DFT results

RbAgI2 (P-3m1, #164), in the RbAgBr2 lattice; DFT-PBEsol; average nearest-neighbor distance ⟨dNN⟩ 3.011 Å; mean distance d_avg of the 3 nearest atoms from the I site 2.906 Å
Ti3NiSi4 (Pmm2, #25), at p = 8 GPa; DFT-PBE; first-shell Ti bond distance (max.) 2.926 Å; volume change -5.602 %
Ti3Ta3Al2C4 (P-3m1); DFT-PBEsol; density of electronic states g(E) within roughly 0.4 eV on either side of the Fermi level 0.313 states/eV per atom
ordered Zr0.5Ti0.5Se2 (P-4m2, #115), at p = 2 GPa; DFT-PBEsol; volume 21.5 Å3/atom; vs measured: Zr0.5Ti0.5Se2 (P2/m) at ambient pressure: volume = 23.13 Å³/atom (diffraction)
K5AgS3 (P-62m, #189); DFT-PBEsol (remark: doubtful: the cell is unstable against strain in DFT); single-crystal elastic constant C11 31.91 GPa; single-crystal elastic constant C12 28.79 GPa; single-crystal elastic constant C13 0.20 GPa; single-crystal elastic constant C33 27.15 GPa; single-crystal elastic constant C44 -11.91 GPa
ordered IrPtGe0.5Si1.5 (Pm, #6), [100] axis strained by +3%, remaining dimensions unchanged; vdW-DF; calculated band gap 0.00 eV
ordered Hf0.5Zr0.5GeO4 (P2, #3); MACE-MPA-0 (machine-learned potential); volume 11.1 Å3/atom
ZnIn2P2I2 (R3m, #160); rVV10; ρ 4.668 g/cm^3; average nearest-neighbor distance ⟨dNN⟩ 2.688 Å; unit-cell edge length a 4.166 Å; lattice constant c 86.73 Å; first-shell ⟨d⟩ at the I site 3.149 Å
SnSi11 (P-4m2, #115), +2% (001) biaxial strain; DFT (r2SCAN); strain-induced change in total energy 8.655 meV atom⁻¹; average in-plane stress (tensile positive) 3.202 GPa
B2 CoAl (Pm-3m), -1% biaxial strain in the (001) plane; CHGNet 0.3.0 (machine-learned potential); strain-induced change in total energy 1.415 meV atom⁻¹; average in-plane stress (tensile positive) -2.097 GPa
ordered Ta0.8Nb0.2C (R-3m, #166), -1% (0001) biaxial strain; DFT-PBE; unit-cell edge length a 3.136 Å; lattice constant c 39.08 Å; ρ 13.12 g/cm^3; average nearest-neighbor distance ⟨dNN⟩ 2.227 Å; d_min(C–first shell) 2.219 Å; first-shell C bond distance (max.) 2.240 Å
NiHg4 (Im-3m, #229), at p = 3 GPa; DFT (r2SCAN); density of electronic states g(E) within roughly 0.2 eV on either side of the Fermi level 0.233 states/eV per atom
WTiV2O8 (C2/m, #12), uniaxial [100] strain of +3%; DFT-PBE; volume 10.8 Å3/atom
chromium(III) tantalate (CrTaO4) (Pmn2_1, #31); DFT-PBEsol; volume 11.8 Å3/atom
In3Li5O4 (Pm), at 4 GPa; DFT-PBEsol; density of electronic states g(E) within roughly 0.4 eV on either side of the Fermi level 0.107 states/eV per atom
Hf2CoPtSi4 (Pm, #6), +4.5% (001) biaxial strain; DFT (r2SCAN); density of electronic states g(E) within roughly 0.2 eV on either side of the Fermi level 0.412 states/eV per atom